{"formula": "hexagonal YRuAl", "sg": "P6̄m2", "xc": "r²SCAN", "atomic volume [A^3/atom]": 20}
{"formula": "NiCuAl", "sg": "Cmcm", "case": "+2.4% biaxial strain in the (010) plane", "xc": "LDA", "atomic volume [A^3/atom]": 12}
{"formula": "δ-titanium(III) nitride", "xc": "GFN1-xTB (tight binding)", "atomic volume [A^3/atom]": 9, "measured": "volume = 9.49 Å³/atom (diffraction)"}
{"formula": "rhombohedral Cd₇S₂Se₂Te₃", "sg": "R3m", "xc": "HSE", "atomic volume [A^3/atom]": 31}
{"formula": "orthorhombic LaYGaGe", "sg": "Amm2", "xc": "MACE-MPA-0 (machine-learned potential)", "atomic volume [A^3/atom]": 25}
{"formula": "orthorhombic Ru₂Cu₂Co", "sg": "Immm", "xc": "r²SCAN", "atomic volume [A^3/atom]": 13}
{"formula": "monoclinic VNi₅", "sg": "C2/m", "case": "+0.5% strain applied along the [001] axis", "xc": "PET-OMat-S (machine-learned potential)", "atomic volume [A^3/atom]": 11}
{"formula": "trigonal LaAuMgSb₂", "sg": "P3m1", "xc": "r²SCAN+SOC", "atomic volume [A^3/atom]": 30}
{"formula": "trigonal HfTiSe₂Te₂", "sg": "P3m1", "case": "biaxially strained by -1% in the (0001) plane", "xc": "r²SCAN+rVV10", "atomic volume [A^3/atom]": 26}
{"formula": "hexagonal YHg₂", "sg": "P6/mmm", "xc": "r²SCAN-L", "atomic volume [A^3/atom]": 24, "measured": "volume = 23.23 Å³/atom (diffraction)"}
{"formula": "hexagonal NbRu₃", "sg": "P6₃/mmc", "xc": "r²SCAN+rVV10", "atomic volume [A^3/atom]": 14}
{"formula": "MgS", "sg": "R3m", "xc": "LDA", "atomic volume [A^3/atom]": 22, "measured": "MgS (Fm-3m): volume = 17.61 Å³/atom (diffraction)"}
{"formula": "orthorhombic VSi", "sg": "Pnma", "xc": "PET-OMAD-S (machine-learned potential)", "atomic volume [A^3/atom]": 13}
{"formula": "trigonal ordered Sn₀.₂₅Ge₀.₆₂₅Si₀.₁₂₅", "sg": "P3m1", "case": "-3% strain applied along the [0001] axis", "xc": "r²SCAN", "atomic volume [A^3/atom]": 25}
{"formula": "monoclinic Ca₄Cu₃AuGa₂", "sg": "Cm", "case": "biaxially strained by +1% in the (001) plane", "xc": "r²SCAN", "atomic volume [A^3/atom]": 21}
{"formula": "tetragonal SrRu₂Si₂", "sg": "I4/mmm", "xc": "PET-OMAD-S (machine-learned potential)", "atomic volume [A^3/atom]": 18}